DFT results

| crystal | space group | system | method | remark | volume [Å³ per atom] | experimental value |
|---|---|---|---|---|---|---|
| Nb1.5Mo1.5B2 | P4/mbm | random alloy | r2SCAN | - | 12.0 | - |
| SrCu0.267Ag0.733SF | P4/nmm | configurationally random alloy | r2SCAN | The cell didn't keep the structure that is given, since its atoms moved up to 1.4 Å from their sites, so its values are those of a distorted form | 18.8 | - |
| In1.5Dy0.5O3 | Ia-3 | random alloy | r2SCAN | - | 13.6 | - |
| YZr3N4 | Cmmm | - | r2SCAN | - | 12.6 | - |
| Sr0.75Ca0.25V4O9 | P4/n | configurationally random alloy | r²SCAN+U | - | 13.0 | - |
| trigonal CaPdCl6 | P-31c | - | r²SCAN+rVV10 | - | 25.9 | - |
| Gd0.5In1.5O3 | Ia-3 | configurationally random alloy | r2SCAN | - | 13.8 | - |
| hexagonal niobium diboride | - | - | r2SCAN | - | 9.2 | - |
| double perovskite La2NiRuO6 | - | - | r2SCAN | - | 12.3 | volume 12.28 Å³/atom (diffraction) |
| Ni0.25Zn0.75CO3 | R-3c | random alloy | r²SCAN+U | - | 9.3 | - |
| La0.042Bi1.958S3 | Pnma | configurationally random alloy | r²SCAN+rVV10 | - | 25.1 | - |
| monoclinic Ag2PbIrBr8 | P2/m | - | r²SCAN+rVV10 | - | 28.0 | - |
| YInSeS | R3m | - | r²SCAN+rVV10 | - | 27.1 | - |
| InP0.756As0.244 | F-43m | random alloy | r²SCAN+rVV10 | - | 26.1 | - |
| monoclinic Ga2Te2Se | Cc | - | r²SCAN+rVV10 | - | 29.5 | - |
| triclinic C10H8CoN6O4S2 | P-1 | - | r²SCAN+rVV10 | - | 10.9 | volume 11.43 Å³/atom (293 K, diffraction) |
| monoclinic LaBi3Mn4O12 | Pm | - | r2SCAN | - | 11.9 | - |
| Lu0.875Sc0.125VO4 | I41/amd | random alloy | r2SCAN | - | 12.6 | - |
| orthorhombic Sc4GeS2 | Cmcm | - | r2SCAN | - | 19.4 | - |
| WSe0.233Te1.767 | P63/mmc | configurationally random alloy | r²SCAN+rVV10 | - | 25.2 | - |
| Al3RuC3 | R-3m | configurationally random alloy | r2SCAN | - | 11.6 | - |
| YTa0.35Nb0.65O4 | C2/c | configurationally random alloy | r2SCAN | - | 12.3 | - |
| rhombohedral Ca3GeN3 | R-3 | - | r2SCAN | - | 16.1 | - |
| triclinic copper(II) hexafluorozirconate | P-1 | - | r2SCAN | - | 14.3 | - |
| triclinic AgCrF6 | P-1 | - | r²SCAN+U+rVV10 | - | 12.4 | - |
| rhombohedral ordered ZnSe0.75S0.25 | R3m | - | r2SCAN | - | 21.9 | - |
| IrVO5 | C2/c | - | r2SCAN | - | 13.1 | - |
| Ni0.75Fe0.25MoO4 | P2/c | random alloy | r²SCAN+U | - | 10.7 | - |
| Ti0.267Zr0.733N | Fm-3m | configurationally random alloy | r2SCAN | - | 11.4 | - |
| monoclinic Co3Bi2S2 | C2/m | - | r²SCAN+rVV10 | - | 17.7 | - |
| Nb5Ge2.25Ga0.75 | I4/mcm | random alloy | r2SCAN | - | 16.7 | - |
| tetragonal Sr2MnO3Cl | P4/nmm | - | r2SCAN | - | 15.7 | volume 15.60 Å³/atom (diffraction) |